Calculated properties

wurtzite CdS in P63mc | LDA | theoretical E_g: 0.9 eV [measured: band gap = 2.42 eV]
ordered P2S1.5Se1.5 in Cm, neutral V(S) center (2-fold site), 30-atom cell | PBE+D3(BJ) | average nearest-neighbor outward relaxation at the defect site: -0.075 Å | largest atomic shift in the host crystal: 0.188 Å